Simulation summary

| crystal | space group | system | theory | remark | result | experimental value |
|---|---|---|---|---|---|---|
| tetragonal LuGe<sub>2</sub>TaO<sub>8</sub> | I-4, No. 82 | neutral Ge monovacancy (V<sub>Ge</sub>) (site 1 of 2), 24-atom supercell | HSE12 | - | calculated largest energy gap near the Fermi level 3.442 eV; calculated gap between the highest occupied and lowest unoccupied levels 3.442 eV; cell spin magnetic moment 4 μ_B; max. atomic spin moment m<sub>s</sub> 0.801 μ_B | - |
| trigonal lithium niobate | - | - | PBEsol0 | - | calculated largest energy gap near the Fermi level 5.754 eV; calculated gap between the highest occupied and lowest unoccupied levels 5.754 eV | optical gap 3.72 eV (single crystal, undoped) |
| HfSnSSe3 | - | neutral Se vacancy (site 2 of 3) in a sheet, 24-atom cell | GGA-PBEsol | - | calculated largest energy gap near the Fermi level 0.650 eV; calculated gap between the highest occupied and lowest unoccupied levels 0.650 eV | - |
| delafossite copper indium oxide | R-3m, No. 166 | Se replacing O (Se<sub>O</sub>), substituted fraction x = 1/14 | B3PW91 | - | calculated largest energy gap near the Fermi level 2.042 eV; calculated gap between the highest occupied and lowest unoccupied levels 2.042 eV | - |
| monoclinic Pb<sub>7</sub>S<sub>5</sub>SeTe | Cm, No. 8 | neutral Se-on-S antisite (Se<sub>S</sub>) (site 3 of 5), 42-atom supercell | HSE | - | calculated largest energy gap near the Fermi level 0.833 eV; calculated gap between the highest occupied and lowest unoccupied levels 0.833 eV | - |
| aluminum nitride | - | - | HSE | - | calculated largest energy gap near the Fermi level 5.619 eV; calculated gap between the highest occupied and lowest unoccupied levels 5.619 eV | band gap 6.2 eV (wurtzite, 298 K) |
| rhombohedral gallium(II) sulfide | R-3m, No. 166 | Hf replacing Ga (Hf<sub>Ga</sub>), substituted fraction x = 1/14 | HSE06+D3(BJ) | - | calculated largest energy gap near the Fermi level 1.583 eV; calculated gap between the highest occupied and lowest unoccupied levels 0.000 eV | GaS (3-layer polytype, R-3m): band gap 2.55 eV (film, room-temperature photoluminescence) |
| gallium antimonide | - | Be replacing Ga (Be<sub>Ga</sub>), substituted fraction x = 1/16 | r2SCAN+rVV10 | - | calculated largest energy gap near the Fermi level 0.693 eV; calculated gap between the highest occupied and lowest unoccupied levels 0.000 eV | undoped GaSb (F-43m): band gap 0.67 eV (direct) |
| monazite-type CaSO4 | P21/c | neutral O interstitial, 24-atom cell | HSE | - | calculated largest energy gap near the Fermi level 7.366 eV; calculated gap between the highest occupied and lowest unoccupied levels 7.366 eV | - |
| rhombohedral magnesium zinc gallium oxide (MgZnGa<sub>4</sub>O<sub>8</sub>) | R3m, No. 160 | neutral O monovacancy (V<sub>O</sub>) (next to 3 Ga and 1 Mg), 28-atom supercell | r2SCAN+rVV10 | - | calculated largest energy gap near the Fermi level 2.074 eV; calculated gap between the highest occupied and lowest unoccupied levels 2.074 eV | undoped Zn0.5Mg0.5Ga2O4 (alloy, spinel, Fd-3m): optical gap 4.75 eV (single crystal, pseudo-direct, optical absorption) |
| RbGaPH | P3m1 | neutral H vacancy, 36-atom cell | HSE | - | calculated largest energy gap near the Fermi level 0.583 eV; calculated gap between the highest occupied and lowest unoccupied levels 0.517 eV; cell spin magnetic moment 1 μ_B; max. atomic spin moment m<sub>s</sub> 0.159 μ_B | - |
| trigonal indium gallium aluminum nitride (In<sub>3</sub>Ga<sub>4</sub>AlN<sub>8</sub>) | P3m1, No. 156 | neutral In monovacancy (V<sub>In</sub>) (site 1 of 3), 48-atom supercell | r2SCAN50 | doubtful | calculated largest energy gap near the Fermi level 3.399 eV; calculated gap between the highest occupied and lowest unoccupied levels 3.399 eV | - |
| tetragonal potassium copper hydride (KCuH<sub>2</sub>) | I-42d, No. 122 | - | M11 | - | calculated largest energy gap near the Fermi level 8.476 eV; calculated gap between the highest occupied and lowest unoccupied levels 8.476 eV | - |
| orthorhombic magnesium zinc oxide (Mg<sub>4</sub>Zn<sub>3</sub>O<sub>7</sub>) | Imm2, No. 44 | N replacing O (N<sub>O</sub>) (site 4 of 7), with 14.3% nitrogen | r²SCAN | doubtful: the moment doesn't fit the electron count, so bands are partly filled on this k-mesh | calculated largest energy gap near the Fermi level 1.325 eV; calculated gap between the highest occupied and lowest unoccupied levels 0.000 eV | - |
| monoclinic indium gallium aluminum phosphide (In<sub>3</sub>GaAl<sub>2</sub>P<sub>6</sub>) | Cm, No. 8 | neutral P-on-Al antisite (P<sub>Al</sub>) (site 2 of 2), 36-atom supercell | HSE | - | calculated largest energy gap near the Fermi level 0.702 eV; calculated gap between the highest occupied and lowest unoccupied levels 0.688 eV | - |
| trigonal In<sub>2</sub>Ga<sub>2</sub>SeTe<sub>3</sub> | P3m1, No. 156 | Cd replacing In (Cd<sub>In</sub>) (site 1 of 2), substituted fraction x = 1/8 | HSE06+D3(BJ) | - | calculated largest energy gap near the Fermi level 0.623 eV; calculated gap between the highest occupied and lowest unoccupied levels 0.000 eV | - |
| trigonal Pb<sub>5</sub>SnS<sub>3</sub>Se<sub>3</sub> | P3m1, No. 156 | - | HSE | - | calculated largest energy gap near the Fermi level 0.604 eV; calculated gap between the highest occupied and lowest unoccupied levels 0.604 eV | - |
| pyrite-type GeN<sub>2</sub> | - | - | MVS | - | calculated largest energy gap near the Fermi level 3.389 eV; calculated gap between the highest occupied and lowest unoccupied levels 3.389 eV | - |
| Ca3V2O8 | C2/m | - | B3LYP | - | calculated largest energy gap near the Fermi level 5.465 eV; calculated gap between the highest occupied and lowest unoccupied levels 5.465 eV | Ca3V2O8 (R3c): band gap 3.55 eV (powder, UV-vis diffuse reflectance) |
| rhombohedral CaZn<sub>2</sub>TeO<sub>6</sub> | R3, No. 146 | F replacing O (F<sub>O</sub>) (site 1 of 2), substituted fraction x = 1/24 | HSE | - | calculated largest energy gap near the Fermi level 1.557 eV; calculated gap between the highest occupied and lowest unoccupied levels 1.351 eV; cell spin magnetic moment 1 μ_B; max. atomic spin moment m<sub>s</sub> 0.189 μ_B | - |
| spinel nickel germanate | - | vanadium replacing Ge, substituted fraction x = 1/4 | HSE | doubtful | calculated largest energy gap near the Fermi level 2.412 eV; calculated gap between the highest occupied and lowest unoccupied levels 2.412 eV; cell spin magnetic moment 15 μ_B; max. atomic spin moment m<sub>s</sub> 1.703 μ_B | - |
| Rh2O3(II)-type alumina | - | Ir replacing Al (Ir<sub>Al</sub>), substituted fraction x = 1/16 | HSE | - | calculated largest energy gap near the Fermi level 5.160 eV; calculated gap between the highest occupied and lowest unoccupied levels 5.160 eV | undoped Al2O3 (phase not stated): band gap 8.86 eV |
| Sr3BSbO3 | P63/mmc | Bi substituting for Sb, 1 in 6 | HSE | - | calculated largest energy gap near the Fermi level 2.864 eV; calculated gap between the highest occupied and lowest unoccupied levels 2.864 eV | - |
| NaTl3Cu4Te2O12 | C2/m | In substituting for Tl (site 2 of 2), 1 in 6 | GGA-PBEsol | not the ground state; doubtful | calculated largest energy gap near the Fermi level 0.304 eV | - |
| monoclinic yttrium indium aluminum nitride (YInAlN<sub>3</sub>) | P2<sub>1</sub>, No. 4 | Ca replacing Y (Ca<sub>Y</sub>), substituted fraction x = 1/6 | HSE | - | calculated largest energy gap near the Fermi level 1.911 eV; calculated gap between the highest occupied and lowest unoccupied levels 0.891 eV; cell spin magnetic moment 1 μ_B; max. atomic spin moment m<sub>s</sub> 0.590 μ_B | - |
| trigonal SnB<sub>2</sub>O<sub>3</sub>F<sub>2</sub> | P31m, No. 157 | - | GGA-PBEsol | - | calculated largest energy gap near the Fermi level 4.494 eV; calculated gap between the highest occupied and lowest unoccupied levels 4.494 eV | band gap 5.1 eV (powder, UV-vis reflectance) |
| AgBiW2O8 | C2/m | - | HSE | - | calculated largest energy gap near the Fermi level 3.780 eV; calculated gap between the highest occupied and lowest unoccupied levels 3.780 eV | - |
| tetragonal scheelite bismuth vanadate | I4<sub>1</sub>/a, No. 88 | Cd replacing Bi (Cd<sub>Bi</sub>), substituted fraction x = 1/4 | HSE | - | calculated largest energy gap near the Fermi level 3.018 eV; calculated gap between the highest occupied and lowest unoccupied levels 0.000 eV | - |
| tetragonal Ru<sub>2</sub>Ge<sub>3</sub> | - | - | DFT-LDA | - | calculated largest energy gap near the Fermi level 0.350 eV; calculated gap between the highest occupied and lowest unoccupied levels 0.350 eV | band gap 0.34 eV (tetragonal (high-temperature), high-temperature phase, from resistivity, resistivity vs temperature) |
| Zn4SSe3 | Cm | - | GW (G0W0@r2SCAN) | - | calculated largest energy gap near the Fermi level 2.570 eV; calculated gap between the highest occupied and lowest unoccupied levels 2.570 eV | - |
| triclinic Sn<sub>3</sub>Ge<sub>6</sub>Si<sub>14</sub>P | P1, No. 1 | pair arrangement: intermediate | HSE | - | calculated largest energy gap near the Fermi level 0.686 eV; calculated gap between the highest occupied and lowest unoccupied levels 0.000 eV | - |
| reidite (zirconium silicate) | I4<sub>1</sub>/a, No. 88 | - | LAK | - | calculated largest energy gap near the Fermi level 4.891 eV; calculated gap between the highest occupied and lowest unoccupied levels 4.891 eV | ZrSiO4 (phase not stated): band gap 6.5 eV |